Calculated properties

According to HSE06 hybrid DFT, Sn3PbSe4 in Pm-3m has a calculated E_LUMO − E_HOMO of 0.000 eV. According to DFT (PBEsol), the (010) surface of ordered Hf0.5Ti0.5Si2 in #38 (5.4-Å-thick slab) has a work function φ of 4.32 eV. According to DFT (PBE), the (001) surface of NaCl-type yttrium bismuthide (9.5-Å-thick slab) has a γ_surf of 0.48 J/m². At the r²SCAN+D3(BJ) level, a neutral bromine self-interstitial in Cs2Ge2Br3I3 in #8 (30-atom supercell) shows a calculated max. energy gap near EF of 1.134 eV and a calculated E_LUMO − E_HOMO of 0.000 eV. At the DFT (PBE) level, the neutral strontium vacancy in antiferrodistortive strontium titanate (40-atom supercell) shows a calculated max. energy gap near EF of 2.049 eV and a calculated E_LUMO − E_HOMO of 0.000 eV. As measured, undoped SrTiO3 (perovskite, I4/mcm) has a band gap of 3.22 eV (single crystal, 8 K, photoluminescence). According to MACE-MPA-0+D3(BJ) (machine-learned potential), the (110) surface of half-Heusler titanium nickel tin (4.1-Å-thick slab) has a γ_surf of 1.98 J/m². At the PBE+D3(BJ) level, tantalum disulfide in #166 shows an average DOS within approximately ±0.2 eV of the Fermi level of 0.479 states/eV per atom and a Fermi-surface average of vF of 5.385 10⁵ m/s. At the r2SCAN meta-GGA level, a neutral H interstitial in Hf3Si3N8 in R3 (28-atom cell) (remark: doubtful: the moment doesn't fit the electron count, so bands are partly filled on this k-mesh) shows a calculated max. energy gap near EF of 3.102 eV and a calculated E_LUMO − E_HOMO of 0.000 eV. According to DFT (PBE), oxygen-site fluorine (site 6 of 6) in Pb3ZrTi2O9 in #99 (1 in every 18 substituted) (remark: doubtful) has a net magnetic moment of the simulation cell (spin only) of 0.250 μB and a largest local magnetic moment (spin contribution) of 0.089 μB. At the DFT (PBE) level, bismuth-site silicon in LuNiBi in #119 (-1% biaxial strain in the (001) plane, 1/8 doping) shows a calculated E_LUMO − E_HOMO of 0.000 eV. According to AM05, neutral antisite nickel on the molybdenum sublattice (next to 8 Al and 2 Cu) in Mo2CuNiAl8 in #123 (24-atom cell, chemical potentials of the pure elements) (remark: doubtful: it includes the strain energy of another functional's geometry) has a defect formation enthalpy ΔHf of 0.65 eV. At the DFT (PBE) level, the (110) surface of SrAg2 in #74 (4.1-Å-thick slab) shows a mean nearest-neighbor separation of 2.925 angstrom, a separation of the film's two opposite outermost atomic planes of 2.991 angstrom and a minimum nearest-neighbour distance of 2.803 angstrom. At the r²SCAN+rVV10 level, ordered Mg0.25Cd0.75O in #221 (remark: doubtful: it includes the strain energy of another functional's geometry) shows a formation energy from the elements of -1.65 eV atom⁻¹. According to HSE06 hybrid DFT, the (010) surface of TaVO5 in #11 (3.7-Å-thick slab) has a calculated minimum vertical band gap of 3.365 eV. According to DFT (PBEsol), t-selenium has an a-axis lattice constant of 4.036 angstrom and a c lattice constant of 5.127 angstrom. Measurements on Se (P3221) find a = 4.368, c = 4.958 Å (trigonal chain structure, x-ray diffraction). At the r2SCAN meta-GGA level, the (11-20) surface of ordered PbS0.5Se0.5 in #166 (6.4-Å-thick slab) (remark: doubtful: it includes the strain energy of another functional's geometry) shows a γ_surf of 0.62 J/m². According to DFT (PBE), the (010) surface of MnP-type zirconium monotelluride (3.8-Å-thick slab) has a mean nearest-neighbor separation of 2.927 angstrom, a separation of the film's two opposite outermost atomic planes of 2.850 angstrom and a minimum nearest-neighbour distance of 2.927 angstrom. At the PBE+D3(BJ) level, selenium-site antimony in Janus SnSSe (+0.75% biaxial strain in the (0001) plane, 1/9 doping) shows a calculated E_LUMO − E_HOMO of 0.000 eV. According to SevenNet-l3i5 (machine-learned potential), sulfur-site tellurium in a sheet of gallium(II) sulfide (1 in every 18 substituted) has a substitutional energy of 0.75 eV. According to MACE-MPA-0 (machine-learned potential), the (11-20) surface of rhombohedral bismuth in #166 (4.5-Å-thick slab) has a γ_surf of 0.24 J/m². Experiment gives Bi (phase not stated) a mean surface energy of 0.55 J/m² (523 K). At the HSE06+D3(BJ) level, sulfur-site tellurium in a sheet of indium monosulfide (1 in every 18 substituted) (remark: doubtful) shows a VBM depth below vacuum of 6.81 eV. At the DFT (PBE) level, LaNiPt4 in #65 shows a formation energy from the elements of -0.69 eV atom⁻¹. At the DFT (PBEsol) level, WMoIrCo4Cu in #6 shows a formation energy from the elements of -0.05 eV atom⁻¹. At the DFT (PBE) level, the neutral aluminum vacancy in ordered Ga0.5Al0.5N in #21 (biaxially strained by -1.5% in the (110) plane ({100} in cubic notation), cell of 32 atoms, elemental reference states) (remark: doubtful: it includes the strain energy of another functional's geometry) shows a defect formation enthalpy ΔHf of 9.31 eV. At the DFT (PBEsol) level, Hg2Zn4Se5Te in #156 shows an incompressibility of 55 GPa. According to GFN1-xTB (tight binding), Ge5C3 in #215 has a Hill shear modulus of 69.00 GPa, a Hill-averaged Young's modulus of 173.8 GPa, a maximum zone-centre phonon frequency ω_max of the modelled cell of 513.4 cm^-1, an alloy formation energy referenced to the Fd-3m phases of carbon and germanium of 1015 meV per atom, a VRH Poisson's ratio of 0.260 and an empirically predicted hardness HV of 10.42 GPa. At the DFT (PBE) level, the (001) surface of MgPb in #51 (16.0-Å-thick slab) shows a work function φ of 3.99 eV. At the HSE06 hybrid DFT level, the (10-10) surface of wurtzite magnesium oxide (8.6-Å-thick slab) shows a calculated bandgap energy of 4.33 eV. When bulk MgO (Fm-3m) is measured, the band gap is 7.83 eV. At the SevenNet-l3i5 (machine-learned potential) level, ordered Ta0.5Nb0.5Se4 in #89 shows a formation energy from the elements of -0.51 eV atom⁻¹. According to DFT-LDA, TaW in #35 has an average DOS within approximately ±0.2 eV of the Fermi level of 0.706 states/eV per atom. At the DFT-LDA level, the (10-10) surface of CoAg in #166 (5.5-Å-thick slab) shows an average DOS within approximately ±0.2 eV of the Fermi level of 1.338 states/eV per atom, a degree of spin polarisation around EF of -75.47 % and a largest local magnetic moment (spin contribution) of 1.831 μB. According to SevenNet-l3i5 (machine-learned potential), Sc3AlIn2N6 in Pmm2 has a maximum zone-centre phonon frequency ω_max of the modelled cell of 650.3 cm^-1.